Computed values

In3GaP2As2 (P-4m2) / DFT-r2SCAN / formation energy per atom -0.4 eV per atom
In1 Sc1 Se2 (I4/mcm, no. 140) / MACE-MPA-0 (machine-learned potential) / formation energy per atom -1.0 eV per atom
Al1 Fe1 Mn1 Ni1 (F-43m, no. 216) / DFT-PBEsol / Poisson's ratio from the Hill-averaged bulk and shear moduli 0.282 / longitudinal wave velocity of the polycrystalline aggregate 6.896 km s⁻¹ / transverse sound velocity v<sub>t</sub> of the polycrystalline aggregate 3.798 km s⁻¹ / Debye characteristic temperature from elastic data 561.0 K
O2 Si1 (C222<sub>1</sub>, no. 20) / DFT (LDA) / formation energy per atom -3.0 eV per atom [observed: O2 Si1 (P3121): formation enthalpy = -910.9 kJ/mol, or -3.147 eV/atom (298 K, Kubaschewski thermochemical tables)]
La1 Lu1 O3 (P3m1, no. 156), under 16 GPa pressure / DFT-PBE / mean atomic volume 13 Å³ per atom
Fe2 Y1 (P6<sub>3</sub>/mmc, no. 194), in the ferromagnetic phase / DFT-r2SCAN (remark: doubtful) / formation energy per atom 0.0 eV per atom
Na2Cd3Te4 (P-43m), at 1.5 GPa / rSCAN / theoretical band gap 1.4 eV
Cd1 S2 Zn1 (P3m1, no. 156) / PBE+U / m<sub>h</sub>* (harmonic average over directions) 0.470 mₑ
breathing pyrochlore CuInCr<sub>4</sub>S<sub>8</sub> / DFT-HSE06 / total magnetic moment per atom 0.9 μ_B/atom
Cd1 Se4 Zn3 (P3m1, no. 156) / HSE06@PBE / theoretical band gap 1.7 eV [observed: Cd1 Se4 Zn3 (alloy, F-43m): band gap = 2.46 eV (film, 15 K, photoluminescence)]
Ta3Nb5N8 (P3m1), +1.5% uniaxial strain along [0001] / DFT-r2SCAN / electronic density of states near the Fermi level (within about 0.4 eV) 0.071 states/eV per atom / strain energy 5.636 meV per atom / σ (uniaxial, tension positive) 11.32 GPa
cubic HfO2 (Fm-3m) / DFT-PBE / theoretical band gap 3.8 eV [observed: HfO2 (monoclinic, P21/c): band gap = 5.7 eV]
ScIn2YN4 (C2/m) / DFT-PBE / theoretical lowest direct bandgap 1.992 eV
Co1 Pd4 Pt1 Si3 (Pm, no. 6) / RPBE / total magnetic moment per atom 0.1 μ_B/atom
B3 N1 P2 (Imm2, no. 44), (100) plane strained biaxially by +2% / DFT (LDA) (remark: doubtful) / CBM effective mass 0.37 mₑ
Al2 Ga1 Gd1 O6 (R3, no. 146) / DFT-PBE / theoretical band gap 3.5 eV
Hf4Nb (P-3m1), at 2 GPa / DFT-PBE / electronic density of states near the Fermi level (within about 0.2 eV) 0.864 states/eV per atom
Ge1 Pt8 Si3 (P2/m, no. 10) / DFT-PBEsol / unit cell dimension a 4.102 angstrom / lattice parameter b 5.572 angstrom / c 8.202 angstrom / density 15.26 g/cc / mean NN distance 2.457 angstrom / lattice angle β of the conventional cell 94.51 degrees
Pt3PdSi4 (Pm), +2.25% biaxial strain in the (010) plane / DFT-PBE / mean atomic volume 16 Å³ per atom
Co1 Fe3 Mn1 Ni3 (Pmm2, no. 25), under 3 GPa pressure / DFT-r2SCAN / mean atomic volume 11 Å³ per atom
AgCrVO5 (Pmn21) / PBE+U / unit cell dimension a 3.542 angstrom / lattice parameter b 5.114 angstrom / c 11.90 angstrom
Au4C2Ge (R3m) / DFT-PBE / electronic density of states near the Fermi level (within about 0.2 eV) 0.445 states/eV per atom
Fe1 Ge4 Mg3 Na3 (P6<sub>3</sub>mc, no. 186) / DFT-PBE / total magnetic moment per atom 0.2 μ_B/atom
HfVSiGe (Pmm2), at 10 GPa / DFT-r2SCAN / electronic density of states near the Fermi level (within about 0.2 eV) 0.423 states/eV per atom